DFT results

According to PET-OMAD-S (machine-learned potential), NiZn7 (space group Fm-3m) has a cell volume per atom of 13.1 A^3/atom.
At the hybrid DFT (HSE06) level, tetragonal Al6Ni4RhIr (space group No. 107) shows a cell volume per atom of 12.3 A^3/atom.
According to DFT (r2SCAN), AlGaS2Te (space group P43) has a cell volume per atom of 25.8 A^3/atom.
According to DFT-PBEsol, monoclinic PbGe3SSe3 (space group No. 8) (uniaxial strain ∥ [010]: -0.75%) has a cell volume per atom of 22.9 A^3/atom.
At the HISS level, monoclinic CuZn2Gd2 (space group No. 12) shows a cell volume per atom of 21.7 A^3/atom.
According to DFT (LDA), Au6Si (space group R-3m) has a cell volume per atom of 16.4 A^3/atom.
According to DFT (r2SCAN), Ti3V2N4 (space group C2/m) (at 4 GPa) has a cell volume per atom of 9.8 A^3/atom.
At the N12 level, tetragonal SnPt6Co (space group No. 123) (biaxially strained by +1% in the (001) plane) shows a cell volume per atom of 15.3 A^3/atom.
At the DFT-PBEsol level, monoclinic ZrHfB (space group No. 10) shows a cell volume per atom of 16.1 A^3/atom.
According to DFT (LDA), AlSe (space group I4/mmm) has a cell volume per atom of 19.3 A^3/atom.
At the DFT (r2SCAN) level, cubic AuScBa2Se6 (space group No. 225) shows a cell volume per atom of 27.8 A^3/atom.
According to BKS (force field), β-quartz silica (uniaxial strain ∥ [0001]: -0.8%) has a cell volume per atom of 13.8 A^3/atom. Experiment gives unstrained SiO2 (P6222) a volume of 13.23 Å³/atom (diffraction).
According to r²SCAN+rVV10, tetragonal ZnPtHfMg (space group No. 131) (biaxially strained by +1.2% in the (001) plane) has a cell volume per atom of 16.9 A^3/atom.
According to DFT (r2SCAN), monoclinic CoZrTiSi2 (space group No. 12) has a cell volume per atom of 14.8 A^3/atom.
According to DFT-PBEsol, orthorhombic CoCaGe (space group No. 62) (external pressure of 6 GPa) has a cell volume per atom of 15.9 A^3/atom.
According to DFT-PBEsol, NbGeO4 (space group Cmmm) (-1% biaxial strain in the (001) plane) has a cell volume per atom of 10.4 A^3/atom.
At the DFT-PBEsol level, tetragonal Pd12VTa2 (space group No. 87) shows a cell volume per atom of 14.7 A^3/atom.
At the N12 level, SiCoGe (space group Pnma) shows a cell volume per atom of 13.4 A^3/atom.
According to rVV10, HfTaNb2S8 (space group C2/m) (+1% biaxial strain in the (100) plane) has a cell volume per atom of 20.8 A^3/atom.
According to hybrid DFT (HSE06), orthorhombic ordered Mg0.2Zn0.8S0.6Se0.4 (space group No. 44) has a cell volume per atom of 21.8 A^3/atom.
At the DFT-PBEsol level, trigonal Al3Ga2InN6 (space group No. 156) (biaxially strained by -0.75% in the (0001) plane) shows a cell volume per atom of 11.4 A^3/atom.
According to rVV10, triclinic C6H12N4O8Si (space group No. 2) has a cell volume per atom of 9.8 A^3/atom. In the lab, it shows a volume of 10.42 Å³/atom (173 K, diffraction).
According to DFT-PBEsol, monoclinic Si2GeC3 (space group No. 8) (Cm ordering, 33% unlike pairs) has a cell volume per atom of 10.9 A^3/atom.
At the DFT (r2SCAN) level, BaAl2ZrO6 (space group P21/c) (+1.2% biaxial strain in the (001) plane) shows a cell volume per atom of 13.8 A^3/atom.
According to DFT-PBEsol, tetragonal Pb3PdBa (space group No. 107) has a cell volume per atom of 29.1 A^3/atom.
According to DFT-PBEsol, cubic Tl3Pu (space group No. 221) (biaxially strained by +1.5% in the (111) plane) has a cell volume per atom of 26.2 A^3/atom.
According to hybrid DFT (HSE06), SrIrIn (space group Pnma) has a cell volume per atom of 23.7 A^3/atom.
According to DFT (r2SCAN), orthorhombic CoZrSi (space group No. 62) has a cell volume per atom of 14.6 A^3/atom.
According to rVV10, trigonal MoNi2S2Se4 (space group No. 156) has a cell volume per atom of 19.8 A^3/atom.
At the EAM (force field) level, cubic Pt3Co (space group No. 221) shows a cell volume per atom of 13.9 A^3/atom. When it is measured, the volume is 14.06 Å³/atom (diffraction).
According to AM05, tetragonal ordered Cd0.4Hg0.2Zn0.4Te (space group No. 119) has a cell volume per atom of 32.9 A^3/atom.
According to CHGNet 0.3.0 (machine-learned potential), tetragonal Ta4BaC6 (space group No. 123) (uniaxial strain ∥ [110]: +2%) has a cell volume per atom of 15.3 A^3/atom.